First-principles data

Crystal  System  Functional  Remark  Result  lab value
α-GaN  +2.4% uniaxial strain along [1-100], other dimensions held  PBEsol  without LO-TO splitting  top zone-centre optical mode 661 cm-1  unstrained GaN (P63mc): highest zone-centre phonon 692 cm⁻¹ (300 K, inelastic x-ray scattering)
In$_2$Ga$_2$SSe$_3$  freestanding sheet, -0.75% biaxial strain in its plane  PBE  doubtful  ionization potential 6.0 eV  -